r²SCAN predicts that Zr3AlN (Cmcm) (-1.5% strain applied along the [001] axis) has a unit cell dimension a of 3.383 Å, a unit-cell parameter b of 11.61 Å, a lattice parameter c of 8.853 Å, a crystal density of 6.014 g cm⁻³, an average nearest-neighbor distance of 2.392 Å and a shortest bond length from Zr to its first coordination sphere of 2.271 Å. In experiments on Zr3AlN (Cmcm), a = 3.369, b = 11.498, c = 8.982 Å (single crystal, single-crystal X-ray diffraction, on the paper's own axes).

HSE06 gives Ruddlesden-Popper Ba2SnO4 (-1% strain applied along the [110] axis) a unit cell dimension a of 4.138 Å, a lattice parameter c of 13.30 Å, a crystal density of 6.670 g cm⁻³, an average nearest-neighbor distance of 2.231 Å, a shortest bond length from Sn to its first coordination sphere of 2.066 Å and a maximum first-shell bond length around tin of 2.069 Å. In the lab, Ba2SnO4 (I4/mmm) shows a density of 6.4 g/cm³ (nanostructure, experimental, nanocrystalline powder, hydrostatic in toluene). In the lab, unstrained Ba2SnO4 (I4/mmm) shows a = 4.13, c = 13.27 Å.

r²SCAN predicts that Pb4SSe2Te (C2/m) ((001) biaxial strain, ε = +0.75%) has a unit cell dimension a of 14.71 Å, a unit-cell parameter b of 4.429 Å, a lattice parameter c of 7.543 Å, a crystal density of 7.859 g cm⁻³, an average nearest-neighbor distance of 3.079 Å and a shortest bond length from S to its first coordination sphere of 3.042 Å.

r²SCAN predicts that TiW2 (P63/mmc) has a unit cell dimension a of 5.298 Å, a lattice parameter c of 8.479 Å, a crystal density of 13.39 g cm⁻³ and an average nearest-neighbor distance of 2.743 Å.

r²SCAN predicts that perovskite CsCaH3 (Pm-3m) has a unit cell dimension a of 4.608 Å, a crystal density of 2.988 g cm⁻³ and an average nearest-neighbor distance of 2.495 Å. As measured, CsCaH3 (Pm-3m) has a = 4.617 Å (powder diffraction).

r²SCAN predicts that TiWAl6 (C2/m) has a unit cell dimension a of 9.205 Å, a unit-cell parameter b of 3.778 Å, a lattice parameter c of 7.627 Å, a crystal density of 5.409 g cm⁻³, an average nearest-neighbor distance of 2.681 Å and a lattice parameter β (conventional cell) of 114.3 °.

r²SCAN predicts that Al3AuO6 (P-1) (at p = 2 GPa) has a unit cell dimension a of 2.953 Å, a unit-cell parameter b of 5.028 Å, a lattice parameter c of 6.910 Å, a crystal density of 6.241 g cm⁻³ and an average nearest-neighbor distance of 1.825 Å.

PBEsol gives Mn4FeGa (C2/m) (remark: doubtful) a unit cell dimension a of 7.958 Å, a unit-cell parameter b of 3.583 Å, a lattice parameter c of 5.041 Å, a crystal density of 8.441 g cm⁻³, an average nearest-neighbor distance of 2.447 Å and a lattice parameter β (conventional cell) of 109.0 °.

r²SCAN gives A15 Ta3Sn (+3% strain applied along the [111] axis) a unit cell dimension a of 5.311 Å, a crystal density of 14.69 g cm⁻³, an average nearest-neighbor distance of 2.735 Å, a shortest bond length from Sn to its first coordination sphere of 2.968 Å, a maximum first-shell bond length around tin of 2.970 Å and a strain averaged over the two transverse directions of -1.192 %. As measured, unstrained Ta3Sn (A15, Pm-3n) has a = 5.28 Å (high state of order).

HSE06+D3 predicts that C2Cl16Si6 (P-1) (at p = 3 GPa) has a unit cell dimension a of 8.154 Å, a unit-cell parameter b of 8.540 Å, a lattice parameter c of 8.688 Å, a crystal density of 2.441 g cm⁻³, an average nearest-neighbor distance of 1.971 Å and a shortest bond length from Si to its first coordination sphere of 1.884 Å.

HSE06+D3 gives C14H6Mn2O6 (P-1) a unit cell dimension a of 6.772 Å, a unit-cell parameter b of 6.986 Å, a lattice parameter c of 8.258 Å, a crystal density of 1.856 g cm⁻³, an average nearest-neighbor distance of 1.184 Å and a shortest bond length from H to its first coordination sphere of 1.075 Å. In the lab, it shows a = 6.764, b = 6.99, c = 8.232 Å (single crystal, 150 K, single-crystal X-ray diffraction, on the paper's own axes).

r²SCAN gives Ce3Ni2B2N3 (I4/mmm) ((001) biaxial strain, ε = -1%) a unit cell dimension a of 3.528 Å, a lattice parameter c of 20.33 Å, a crystal density of 7.894 g cm⁻³, an average nearest-neighbor distance of 2.006 Å, a shortest bond length from N to its first coordination sphere of 1.474 Å and a maximum first-shell bond length around nitrogen of 2.586 Å. In the lab, unstrained Ce3Ni2B2N3 (I4/mmm) shows a = 3.57, c = 20.25 Å (295 K, X-ray powder diffraction).

r²SCAN predicts that Li6UO6 (R-3m) has a unit cell dimension a of 8.368 Å, a lattice parameter c of 7.353 Å, a crystal density of 4.197 g cm⁻³, an average nearest-neighbor distance of 1.950 Å, a shortest bond length from O to its first coordination sphere of 1.938 Å and a maximum first-shell bond length around oxygen of 2.093 Å. Measurements on Li6UO6 (R-3m) find a = 8.338, c = 7.352 Å (diffraction).

r²SCAN predicts that MnFeCu2Te4 (P-42m) has a unit cell dimension a of 5.844 Å, a lattice parameter c of 6.024 Å, a crystal density of 6.040 g cm⁻³ and an average nearest-neighbor distance of 2.598 Å.

r²SCAN predicts that Ba2In5Al3 (P-4m2) has a unit cell dimension a of 4.841 Å, a lattice parameter c of 11.74 Å, a crystal density of 5.611 g cm⁻³, an average nearest-neighbor distance of 2.984 Å, a shortest bond length from Al to its first coordination sphere of 2.735 Å and a maximum first-shell bond length around aluminum of 2.804 Å.

r2SCAN+D3(BJ) gives Ga2TeSe (P63mc) ((0001) biaxial strain, ε = -1.6%) a unit cell dimension a of 3.855 Å, a lattice parameter c of 16.65 Å, a crystal density of 5.362 g cm⁻³, an average nearest-neighbor distance of 2.485 Å, a shortest bond length from Te to its first coordination sphere of 2.603 Å and a maximum first-shell bond length around tellurium of 2.603 Å.

r²SCAN gives post-perovskite MgGeO3 (Cmcm) (-1% biaxial strain in the (001) plane) a unit cell dimension a of 2.782 Å, a unit-cell parameter b of 9.242 Å, a lattice parameter c of 6.961 Å, a crystal density of 5.378 g cm⁻³, an average nearest-neighbor distance of 1.924 Å and a shortest bond length from Ge to its first coordination sphere of 1.899 Å. Experimentally, unstrained MgGeO3 (ilmenite, R-3) has a density of 4.97 g/cm³.

r²SCAN predicts that CaRh3Ge2 (P6/mmm) (-1% uniaxial strain along [0001]) has a unit cell dimension a of 5.655 Å, a lattice parameter c of 3.679 Å, a crystal density of 8.052 g cm⁻³, an average nearest-neighbor distance of 2.594 Å, a shortest bond length from Ca to its first coordination sphere of 3.265 Å and a maximum first-shell bond length around calcium of 3.679 Å.

PBEsol predicts that D019 WIr3 has a unit cell dimension a of 5.490 Å, a lattice parameter c of 4.382 Å, a crystal density of 22.08 g cm⁻³ and an average nearest-neighbor distance of 2.703 Å. Measurements on WIr3 (P63/mmc) find a = 5.499, c = 4.394 Å (powder, time-of-flight neutron diffraction).

r²SCAN predicts that Ba3Sc2Bi4 (C2/m) ((100) biaxial strain, ε = -1.5%) has a unit cell dimension a of 15.89 Å, a unit-cell parameter b of 4.879 Å, a lattice parameter c of 10.64 Å, a crystal density of 6.330 g cm⁻³, an average nearest-neighbor distance of 3.065 Å and a shortest bond length from Sc to its first coordination sphere of 2.788 Å.

PBEsol gives MoPd4Ni3 (I4/mmm) (at 6 GPa) a unit cell dimension a of 3.748 Å, a lattice parameter c of 14.52 Å, a crystal density of 11.36 g cm⁻³, an average nearest-neighbor distance of 2.585 Å and an average distance from the Pd site to its 12 nearest neighbors of 2.623 Å.

r²SCAN gives Cu4InGaAl2S8 (Amm2) a unit cell dimension a of 7.538 Å, a unit-cell parameter b of 7.530 Å, a lattice parameter c of 10.73 Å, a crystal density of 4.083 g cm⁻³, an average nearest-neighbor distance of 2.290 Å and a shortest bond length from In to its first coordination sphere of 2.464 Å.

r²SCAN predicts that Mg2FeH6 (Fm-3m) has a unit cell dimension a of 6.345 Å, a crystal density of 2.873 g cm⁻³, an average nearest-neighbor distance of 1.701 Å, a shortest bond length from Mg to its first coordination sphere of 2.244 Å and a maximum first-shell bond length around magnesium of 2.244 Å. As measured, Mg2FeH6 (Fm-3m) has a = 6.447 Å (cubic, powder, diffraction) and a density of 2.76 g/cm³.

r²SCAN predicts that Y4PtAl3 (Pmm2) ((010) biaxial strain, ε = -1.5%) has a unit cell dimension a of 3.831 Å, a unit-cell parameter b of 4.459 Å, a lattice parameter c of 11.12 Å, a crystal density of 5.520 g cm⁻³, an average nearest-neighbor distance of 2.863 Å and a shortest bond length from Al to its first coordination sphere of 2.707 Å.

r²SCAN predicts that AlGaPSb (Pm) has a unit cell dimension a of 6.719 Å, a unit-cell parameter b of 4.090 Å, a lattice parameter c of 7.115 Å, a crystal density of 4.237 g cm⁻³, an average nearest-neighbor distance of 2.440 Å and a lattice parameter β (conventional cell) of 90.18 °.

HSE06 predicts that CaPdO3 (P63/mmc) has a unit cell dimension a of 5.267 Å, a lattice parameter c of 5.269 Å, a crystal density of 5.103 g cm⁻³, an average nearest-neighbor distance of 2.111 Å, a shortest bond length from O to its first coordination sphere of 1.980 Å and a maximum first-shell bond length around oxygen of 1.980 Å.

r²SCAN gives La2RhPt3Sn4 (P-4m2) a unit cell dimension a of 4.573 Å, a lattice parameter c of 10.77 Å, a crystal density of 10.62 g cm⁻³, an average nearest-neighbor distance of 2.815 Å, a shortest bond length from Rh to its first coordination sphere of 2.654 Å and a maximum first-shell bond length around rhodium of 2.654 Å.

r²SCAN gives Co2Au6Ni (Fmmm) (remark: doubtful: two programs disagree under PBEsol) a unit cell dimension a of 4.082 Å and a lattice parameter c of 11.88 Å.

HSE06 predicts that BaSr2O3 (Immm) (Immm order) has a unit cell dimension a of 3.721 Å, a unit-cell parameter b of 5.293 Å, a lattice parameter c of 11.25 Å, a crystal density of 5.406 g cm⁻³ and an average nearest-neighbor distance of 2.574 Å.

r²SCAN predicts that HfNbMo2N4 (P-3m1) has a unit cell dimension a of 2.970 Å, a lattice parameter c of 22.11 Å, a crystal density of 10.21 g cm⁻³ and an average nearest-neighbor distance of 2.173 Å.

r²SCAN predicts that NbO (I-4m2) (remark: doubtful) has a unit cell dimension a of 2.799 Å and a lattice parameter c of 6.436 Å.

r²SCAN predicts that Bi2YInO6 (Pc) ((001) biaxial strain, ε = +2.4%) has a unit cell dimension a of 5.838 Å, a unit-cell parameter b of 6.235 Å, a lattice parameter c of 10.04 Å, a crystal density of 7.897 g cm⁻³, an average nearest-neighbor distance of 2.202 Å and a shortest bond length from In to its first coordination sphere of 2.137 Å.